Calculated properties

TM predicts that tetragonal MgZn2HgS4 [No. 82] has an electron effective mass m* of 0.18 m0. MACE-MPA-0 (machine-learned potential) gives trigonal Na2ThAs2 [No. 164] a minimum optical phonon frequency ω_min at the Γ point (imaginary modes negative) of 102.8 1/cm. r2SCAN meta-GGA gives rhombohedral Au2AgIn2Sn [No. 160] (-2.4% biaxial strain in the (0001) plane) a DOS within ~0.2 eV of EF of 0.318 states/eV per atom and an average in-plane stress (tensile positive) of -1.977 GPa. MACE-MPA-0 (machine-learned potential) predicts that Rb2BaPtO4 [I-4m2] has a heat of formation of -1.53 eV per atom. r2SCAN meta-GGA predicts that rhombohedral MoAsF6 [No. 148] has a largest on-site spin moment of 2.587 μ_B and a median energy of optical excitations of 8.458 eV. HSE06 hybrid DFT gives cubic TaRu2In [No. 225] (+4.5% shear strain between [110] and [001]) (remark: doubtful: the average over energy may be far from the value at the Fermi level itself, and can even change the other way) a DOS within ~0.2 eV of EF of 0.024 states/eV per atom. HSE06 hybrid DFT predicts that rhombohedral RbK2Cu3Bi2 [No. 166] has a heat of formation of -0.23 eV per atom. DFT (PBEsol) predicts that tetragonal Nb2Rh2GaBi [No. 122] has a compression modulus of 165 GPa. SevenNet-l3i5 (machine-learned potential) gives trigonal Pt2PdMn3 [No. 156] (remark: not the ground state) a volume per atom of 14.7 Å³/atom. DFT (PBEsol) predicts that monoclinic Mg3SnSi2O8 [No. 12] (+2% biaxial strain in the (100) plane, other dimensions held) has an electron effective mass m* of 2.42 m0. r2SCAN meta-GGA gives tetragonal Cu2NiSn [No. 123] (-3% uniaxial strain along [110]) an average Poisson strain of 0.936 %. r2SCAN+rVV10 predicts that rhombohedral HfSTe [No. 166] (at 4 GPa) has a volume change of -9.130 %. MACE-MPA-0+D3(BJ) (machine-learned potential) gives orthorhombic Lu2SeO5 [No. 39] a volume per atom of 13.5 Å³/atom. LDA (VWN) predicts that tetragonal Mn5Fe2Pt3 [No. 123] has a DOS within ~0.2 eV of EF of 0.887 states/eV per atom, an electron spin polarization in an energy window around EF of 42.66 % and a largest on-site spin moment of 3.476 μ_B. r2SCAN meta-GGA predicts that BaSrHf2O6 [P4/mmm] has a calculated band gap Eg of 4.25 eV. r2SCAN meta-GGA gives tetragonal TiCu2Ga5 [No. 139] (-1% biaxial strain in the (001) plane) a DOS within ~0.2 eV of EF of 0.260 states/eV per atom, an E(ε) − E(0) of 1.462 meV atom⁻¹ and an average in-plane stress (tensile positive) of -1.766 GPa. optB88-vdW gives tetragonal Hf2VGe2 [No. 127] (remark: doubtful: it includes the strain energy of another functional's geometry) a heat of formation of -0.51 eV per atom. r2SCAN meta-GGA predicts that orthorhombic K2PdF3Cl [No. 38] has a calculated band gap Eg of 1.62 eV. SevenNet-0 (machine-learned potential) gives tetragonal Fe2MnB2 [No. 127] (remark: doubtful: it relaxed to a cell whose proportions differ from the given one's by over 8%) a volume per atom of 8.6 Å³/atom. DFT (PBEsol) gives MnCo2Al [P4/mmm] a volume per atom of 11.1 Å³/atom. DFT (PBEsol) predicts that triclinic CdMgZn3O5 [No. 1] (+1.2% uniaxial strain along [010]) has a calculated band gap Eg of 0.75 eV. r2SCAN meta-GGA predicts that γ-trititanium pentoxide [No. 15] (+4.5% shear strain between [010] and [100]) has an E(ε) − E(0) of 5.635 meV atom⁻¹ and a τ_shear of 3.488 GPa. HSE06 hybrid DFT predicts that tetragonal Sc2MnNi [No. 123] (remark: doubtful) has a volume per atom of 18.4 Å³/atom. MS-PBEl gives tetragonal Ba2Mo2CO5 [No. 123] a DOS within ~0.2 eV of EF of 0.289 states/eV per atom. HSEsol predicts that cubic yttrium zirconate (Y2Zr2O7) [No. 227] (+2.4% uniaxial strain along [001]) has a calculated band gap Eg of 4.34 eV. MACE-MPA-0 (machine-learned potential) gives tetragonal RuCuAl4 [No. 123] (+1.5% biaxial strain in the (001) plane) a volume per atom of 16.9 Å³/atom. DFT (PBEsol) gives hexagonal La6CoSn2 [No. 189] (+1.5% biaxial strain in the (0001) plane) a volume per atom of 29.3 Å³/atom. r2SCAN meta-GGA gives tetragonal MgMnSi [No. 129] (+2.4% uniaxial strain along [001], other dimensions held) a magnetic moment of 0.84 Bohr magnetons per atom. DFT-LDA predicts that trigonal Y2Pt3PdAl2 [No. 156] (remark: doubtful: it includes the strain energy of another functional's geometry) has a heat of formation of -1.12 eV per atom. HSE06 hybrid DFT predicts that rhombohedral silver aluminum disulfide (AgAlS2) [No. 160] has a calculated band gap Eg of 2.73 eV. Measurements on AgAlS2 (I-42d) find a band gap of 3.13 eV (single crystal, room-temperature gap). WC predicts that EuMgBi2 [I4/mmm] has a magnetic moment of 1.71 Bohr magnetons per atom. HSE06 hybrid DFT predicts that orthorhombic K2CrSe2 [No. 72] (remark: not the ground state; doubtful: it relaxed to a cell whose proportions differ from the given one's by over 8%) has a largest on-site spin moment of 3.661 μ_B.